Computed values

Formula	Space group	Case	Functional	Remark	Result	experiment
β-trisilicon tetranitride	-	O_N (site 1 of 2), substitution level 1/16	PBEsol	doubtful: it includes the strain energy of another functional's geometry	substitutional energy 1.18 eV	-
NaLiVBiO6	R3	-	revPBE	-	V/N 13.9 Å3/atom	-
Si4TiV	Amm2, No. 38	-	PBE	-	density of electronic states g(E) within roughly 0.2 eV on either side of the Fermi level 0.527 states/eV per atom	-
4H-Ge	P63/mmc	(0001) surface, 19.7 Å film, hydrogen-capped	PBEsol	doubtful: the gap is so narrow that the bands may be crossed or inverted	calculated E_g^dir 0.056 eV	-
BrPbS2Sb	C2/m, No. 12	(1 0 0)-oriented surface, slab thickness = 20.5 Å	r2SCAN	-	ionization potential (IP) 5.19 eV	-
AlGa2N6Sc3	C2/m, No. 12	-	SCAN	-	calculated E_g 1.74 eV	-
4H-zinc monoselenide	-	-	PBEsol	-	heat of formation -0.66 eV atom⁻¹	ZnSe (F-43m): formation enthalpy = -164.54 kJ/mol (298 K)
Hf2S3Se	Cm, No. 8	two-dimensional crystal, 1L	LDA	doubtful	ionization potential (IP) 6.16 eV	-
Bi4GeSnTe8	C2/m, No. 12	two-dimensional crystal, 1L	r2SCAN+rVV10	doubtful: it includes the strain energy of another functional's geometry	heat of formation -0.17 eV atom⁻¹	-
2H-carborundum	P6_3mc, No. 186	(10-10)-oriented surface, 8.0 Å layer with hydrogen surface passivation	HSE06@PBE	-	calculated E_g 3.97 eV	bulk SiC (P63mc): band gap = 3.33 eV (optical)
GeN4Si2	I-42d, No. 122	O_N, substitution level 1/16	PBE	-	a 6.607 Å; c 6.753 Å; average distance from the impurity site to the 3 nearest atoms 1.922 Å; ΔV/V (per-atom volumes) 1.784 %	-
Cd2Se3Sn	P-3m1, No. 164	-	PBE	doubtful	density of electronic states g(E) within roughly 0.4 eV on either side of the Fermi level 0.090 states/eV per atom	-
CHfN3Zr3	R3m, No. 160	Sc_Zr (site 2 of 3), substitution level 1/12	PBE	-	substitutional energy -0.10 eV	-
HfTiC2	P4/mmm	(110) surface, 6.7 Å film	rev-vdW-DF2	-	workfunction 4.32 eV	-
Ba4HfO12Pb2Zr	I4/mmm, No. 139	-	PBEsol	doubtful: the cell and its end members may not have kept one structure	E_mix (ref. Ba2ZrPbO6 and Ba2HfPbO6, both P4/mmm) -0.245 meV atom⁻¹	-
GaIn3O6	R3, No. 146	-	PBEsol	-	highest Γ-point phonon frequency of the simulation cell 607.9 1/cm; E_mix (ref. Ga2O3 and In2O3, both R-3c) 19.14 meV atom⁻¹	-